garnet-type Ca₃Dy₂Ge₃O₁₂ by HSE06 (remark: 4f levels left out) -> calculated band gap E_g 5.16 eV
rock salt scandium monophosphide [No. 225] by r2SCAN+rVV10 -> density 3.38 g/cc, energy relative to competing phases -273 meV atom⁻¹, cohesive energy per atom 5.59 eV/atom, Fermi-level density of states 0.10 per eV per atom [observed: density 3.365 g/cm³ (NaCl type, powder, x-ray density), cohesive energy 1062 kJ/mol (heats of formation)]
strontium oxyorthosilicate (Sr₃SiO₅) [No. 130] by HSE06 -> average volume per atom 14.8 A^3/atom [observed: volume 14.32 Å³/atom (diffraction)]
CaCoSi [No. 129] by r2SCAN+rVV10 -> average volume per atom 18.7 A^3/atom
ScSbO₃ [No. 163], (0001) slab by r²SCAN -> surface energy per unit area 0.02 J m⁻²
Cu3Mg2SbO6 [C2/m] by HSE06 -> calculated band gap E_g 2.47 eV
Cs3MgI5 [I4/mcm], (213) surface by r2SCAN+rVV10 (remark: perhaps lowered by a distortion) -> surface energy per unit area 0.24 J m⁻²
Y₂AgSi₃ [No. 191], (303̄1) slab by r²SCAN -> surface energy per unit area 1.26 J m⁻²
Pb₅Ru₈O₂₆ [No. 166] by r²SCAN -> modulus of elasticity in shear 81 GPa, Young modulus 204 GPa
Zr₄AlC₂ [No. 63] by r²SCAN -> calculated band gap E_g 0.00 eV
LaTa₃W₃MoS₁₄ [No. 6], NM calculation by r2SCAN+rVV10 -> average volume per atom 21.0 A^3/atom
strontium pyrotantalate (Sr₂Ta₂O₇) [No. 14] by r²SCAN -> density 7.02 g/cc, energy relative to competing phases -12 meV atom⁻¹, cohesive energy per atom 6.91 eV/atom
RuNbO4 [I41md] by r²SCAN -> bulk modulus K 249 GPa
Nd₂Sc₁₃Hf₁₅N₃₀ [No. 12] by r²SCAN -> density 9.29 g/cc, energy relative to competing phases 31 meV atom⁻¹, Fermi-level density of states 0.22 per eV per atom
cadmium silicon diphosphide chalcopyrite by DD-r2SCANH with spin-orbit coupling -> bandgap difference (lowest direct − fundamental, DD-r2SCANH) 0.00 eV
ZnBe₄Te₅ [No. 160] by HSE06 -> calculated smallest direct band-gap energy E_g,dir 3.11 eV, calculated band gap in the presence of spin-orbit coupling 2.20 eV